Computed values

[PBE] potarite (PdHg) (space group P4/mmm, tetragonal), biaxially strained by +4.5% in the (001) plane: lowest optical phonon at the zone centre (negative if imaginary) = 124.3 cm⁻¹
[r²SCAN+rVV10] CdSn2SSe2 (space group P3m1, trigonal): bulk modulus = 60 GPa
[MACE-MPA-0 (machine-learned potential)] SiO2 (space group Pna2_1, orthorhombic) (remark: without LO-TO splitting): highest zone-center phonon = 1159 cm⁻¹; vs expt.: SiO2 (P42/mnm): highest zone-centre phonon = 966.2 cm⁻¹ (Raman)
[LAK] ordered In0.5Ga0.5P (space group Pmn2_1, orthorhombic): electron effective mass = 0.13 electron masses; vs expt.: In0.5Ga0.5P (alloy, F-43m): electron mass = 0.092 m_e (film, optically detected cyclotron resonance)
[PBEsol] In4ScAlN6 (space group P3m1, trigonal), pressure: 5 GPa: lattice constant a = 3.419 Å, lattice constant c = 16.54 Å, density = 6.100 g/cm³, mean distance to the nearest neighbour = 2.049 Å, shortest distance from In to its first shell of neighbours = 2.106 Å, longest distance from In to its first shell of neighbours = 2.165 Å
[PBEsol] W3MoS8, sheet, +2% uniaxial strain in its plane, at right angles to a shortest lattice vector, other dimensions held: mean distance to the nearest neighbour = 2.399 Å, height between the outermost atoms = 3.109 Å, shortest distance from Mo to its first shell of neighbours = 2.400 Å, longest distance from Mo to its first shell of neighbours = 2.414 Å
[PBEsol] Sr2RuPbO6 (space group I4/m, tetragonal), constrained to the Sr2RuSnO6 lattice: magnetic moment = 0.21 μB per atom
[HSE06@PBE] ordered W0.25Mo0.75Te2 (space group Pmm2, orthorhombic), under uniaxial strain of +1% in the [001] direction: theoretical smallest direct gap = 1.259 eV